Compound & Symmetry & System & experimental value & Method & Calculated minimum direct band gap [eV] \\
\hline
w-BN & P6_3mc & (11-20) facet, thickness t = 3.8 Å & BN (hexagonal (layered), P63/mmc): smallest direct gap 6.42 eV (film, 300 K, photocurrent excitation spectroscopy) & DFT-LDA & 2.630 \\